DFT-PBEsol predicts that the (0 1 0) surface plane of YTlBr₄ (space group Cmmm) (20.9-Å-thick slab) has a theoretical E_gap of 2.83 eV. rSCAN predicts that the (0 1 0) surface plane of Sn₂GeSi (space group Cm) (11.0-Å-thick slab) has a theoretical E_gap of 0.00 eV. PBE0 predicts that ZnCd₃O₄ (space group P4̄3m) has a theoretical E_gap of 1.88 eV. Measurements on ZnCd3O4 (alloy, Fm-3m) find an optical gap of 2.8 eV. DFT-PBE gives SnSi₂O₆ (space group C2) a theoretical E_gap of 3.28 eV. PBE0@PBE gives the (1 1 1) surface plane of carbon (space group Fd3̄m) (H-terminated 10.3 Å slab) a theoretical E_gap of 4.08 eV. Measurements on bulk C (diamond, Fd-3m) find a band gap of 5.5 eV. DFT-PBEsol predicts that the (1 0 0) surface plane of Ga₂NAs (space group Pmn2₁) (5.4-Å-thick slab) has a theoretical E_gap of 0.92 eV. DFT-HSE06 predicts that a two-dimensional (2D) nanosheet of Pb₃SnO₄ (space group Pm) (1-layer slab) has a theoretical E_gap of 3.19 eV. r2SCAN+D3(BJ) gives a sheet of tetradymite-type Sb2SeTe2 (space group R-3m) (1 layer) a theoretical E_gap of 0.89 eV. As measured, bulk Sb2SeTe2 (R-3m) has a band gap of 0.34 eV (296 K, optical transmission). DFT-HSE06 gives 1T-tin disulfide a theoretical E_gap of 2.12 eV. Experimentally, it has a band gap of 2.34 eV (indirect absorption edge at 5-300 K). PBE+D3 predicts that a thin film exposing the (110) face of indium phosphide (~8 Å thick, outermost P replaced by N) has a theoretical E_gap of 0.22 eV. PBE+U gives K₃AgSe₂O₈ (space group P3̄m1) a theoretical E_gap of 2.09 eV. r2SCAN+rVV10 predicts that GaNbS₂Se₂ (space group Pm) has a theoretical E_gap of 0.17 eV. r2SCAN+D4 gives a two-dimensional (2D) nanosheet of As₄P₃I₃ (space group Cm) (4-layer) a theoretical E_gap of 0.00 eV. PBE+D3(BJ) gives a two-dimensional (2D) nanosheet of Hf₃VSe₈ (space group C2/m) (1-layer slab) (remark: doubtful) a theoretical E_gap of 0.00 eV. TASK gives Mg₅Zn₃Se₆Te₂ (space group P1) a theoretical E_gap of 3.45 eV. DFT-HSE06 predicts that the (112̄0) surface plane of AlBAs₂ (space group R3m) (9.3-Å-thick slab) has a theoretical E_gap of 1.12 eV. HSE06@PBE predicts that the (112̄0) surface plane of CdZn₂Se₃ (space group P3m1) (4.2-Å-thick slab) has a theoretical E_gap of 3.05 eV. PW91 predicts that the (1 1 0) surface plane of zinc-blende copper(I) bromide (15.8-Å-thick slab) has a theoretical E_gap of 0.94 eV. Measurements on bulk CuBr (zinc blende, F-43m) find a band gap of 2.91 eV (300 K). DFT-PBE gives the (1 1 1) surface plane of cubic strontium fluoride (space group Fm3̄m) (13.5-Å-thick slab) a theoretical E_gap of 6.30 eV. SCAN gives alpha-quartz silica (space group P3₁21) a theoretical E_gap of 6.26 eV. When SiO2 (P3121) is measured, the band gap is 9.0 eV (quartz, approximate). revPBE+D3(BJ) predicts that a two-dimensional (2D) nanosheet of CdI2-type H₂ZnO₂ (4-layer) has a theoretical E_gap of 2.60 eV. DFT-PBE predicts that the (0 1 0) surface plane of Hf₃ZrO₈ (space group Immm) (6.9-Å-thick slab) has a theoretical E_gap of 3.98 eV. GLLB-SC gives zinc-blende ZnS (space group F4̄3m) a theoretical E_gap of 3.74 eV. Experimentally, it has a band gap of 3.7 eV (zincblende, 300 K). DFT-PBE gives the (11-20) surface of In2AlSb3 (space group P3m1) (6.8 Å film) a theoretical E_gap of 0.16 eV. DFT-r2SCAN predicts that BaPtZnGa (space group R3m) has a theoretical E_gap of 0.00 eV. DFT-r2SCAN gives TiGaCl₆ (space group R3) a theoretical E_gap of 0.30 eV. DFT-r2SCAN gives the (010) surface of La2GaAl2As (space group Imm2) (8.7 Å film) a theoretical E_gap of 0.00 eV. DFT-HSE06 gives Sc3AlO6 (space group R3) a theoretical E_gap of 6.22 eV. DFT-PBE predicts that cubic SZO has a theoretical E_gap of 3.31 eV. LAK gives InAlO3 (space group Imma) a theoretical E_gap of 2.53 eV. DFT-PBEsol gives Sc₄YN₅ (space group C2/m) a theoretical E_gap of 0.00 eV. DFT-HSE06 gives the (1 0 0) surface plane of BaBiO₂Br (space group I4mm) (4.1-Å-thick slab) a theoretical E_gap of 3.77 eV.